According to HSE06+D3, NbSBr2 (space group #5) has a volume of 27.0 Å³/atom.
According to MS-PBEl, TiPdSi (space group P4/nmm) has a volume of 15.0 Å³/atom.
At the SevenNet-l3i5 (machine-learned potential) level, Pb7S5Se2 (space group #166) (pressurized to 2 GPa) shows a volume of 26.9 Å³/atom.
At the DFT (r2SCAN) level, Pd8Zn2P (space group #12) shows a volume of 14.8 Å³/atom.
According to DFT (r2SCAN), ordered BaCl1.5Br0.5 (space group #164) has a volume of 29.9 Å³/atom.
At the DFT (r2SCAN) level, Pb4CdS5 (space group #139) shows a volume of 25.7 Å³/atom.
At the Stillinger-Weber (force field) level, ordered ZnS0.5Se0.25Te0.25 (space group #42) shows a volume of 22.8 Å³/atom.
At the DFT (r2SCAN) level, Cr7Ru (space group #139) (remark: doubtful) shows a volume of 13.1 Å³/atom.
According to DFT (r2SCAN), Pt3Ni4Ge4 (space group #156) has a volume of 14.2 Å³/atom.
According to DFT (PBEsol), Na2O (sodium oxide) (space group #62) has a volume of 13.2 Å³/atom. In the lab, Na2O (Fm-3m) shows a volume of 14.25 Å³/atom (diffraction).
According to PET-OMat-S (machine-learned potential), W3Ru4Ti (space group #139) has a volume of 15.0 Å³/atom.
According to MACE-MPA-0 (machine-learned potential), NaLaZr2O6 (space group #123) has a volume of 14.4 Å³/atom.
At the PET-OMAD-S+D3(BJ) (machine-learned potential) level, LaF2I (space group #166) (biaxial ε∥ = +3%, (0001) plane) shows a volume of 21.4 Å³/atom.
According to DFT (r2SCAN), CoAl2Ge2 (space group C2/m) has a volume of 15.4 Å³/atom.
At the MACE-MPA-0 (machine-learned potential) level, ordered Cd0.25Hg0.25Zn0.5Te0.5Se0.5 (space group #1) shows a volume of 29.8 Å³/atom.
At the DFT (PBEsol) level, Ni2AuIn2 (space group P3m1) (at 4 GPa) shows a volume of 16.1 Å³/atom.
At the DFT (r2SCAN) level, ordered Cd0.75Zn0.25S0.25Te0.75 (space group #160) shows a volume of 31.0 Å³/atom.
At the DFT (PBEsol) level, ordered Mg0.5Cd0.5S (space group #115) shows a volume of 23.6 Å³/atom.
At the DFT (LDA) level, Hf3V3GeSi2 (space group #189) shows a volume of 15.4 Å³/atom.
At the DFT (r2SCAN) level, Na3VSSe3 (space group #160) shows a volume of 42.6 Å³/atom.
At the PET-OMAD-S (machine-learned potential) level, ordered SnS0.2Se0.6Te0.2 (space group #107) (pressurized to 0.5 GPa) shows a volume of 26.7 Å³/atom.
According to hybrid DFT (HSE06), InS (indium monosulfide) (space group #58) (-3% uniaxial strain parallel to [100]) has a volume of 24.9 Å³/atom. In experiments on unstrained InS (Pnnm), the volume is 23.29 Å³/atom (diffraction).
At the PET-OMat-S (machine-learned potential) level, ordered Mg0.5Zn0.5S0.5Se0.5 (space group #10) (pressurized to 9 GPa) shows a volume of 16.9 Å³/atom.
At the PET-MAD-S 1.6 (machine-learned potential) level, ZnSnAs2 (zinc tin arsenide) (space group #8) shows a volume of 25.4 Å³/atom. As measured, ZnSnAs2 (I-42d) has a volume of 25.04 Å³/atom (diffraction).
At the MS-B86bl level, MoPd7 (space group #187) shows a volume of 14.7 Å³/atom.
At the DFT (r2SCAN) level, K2CeCu2S4 (space group #12) shows a volume of 22.5 Å³/atom.
At the DFT (r2SCAN) level, ordered Hf0.5Ti0.5Ir2Zn (space group #119) shows a volume of 14.8 Å³/atom.
At the PET-OMat-S (machine-learned potential) level, Cr2VNb2N5 (space group #1) shows a volume of 9.7 Å³/atom.
According to vdW-DF2, WMo2S2Te4 (space group P3m1) has a volume of 26.6 Å³/atom.
At the CHGNet 0.3.0 (machine-learned potential) level, MnTe (manganese telluride) (space group #194) (remark: not the ground state) shows a volume of 22.7 Å³/atom. Measurements on MnTe (Fm-3m) find a volume of 26.73 Å³/atom (diffraction).
At the DFT (r2SCAN) level, NbMoSi2C4 (space group #156) (P3m1 configuration, 10% heteroatomic pairs) shows a volume of 11.9 Å³/atom.
At the DFT (PBEsol) level, ordered PbS0.5Te0.5 (space group #65) (remark: doubtful: it relaxed to a cell whose proportions differ from the given one's by over 8%) shows a volume of 29.4 Å³/atom.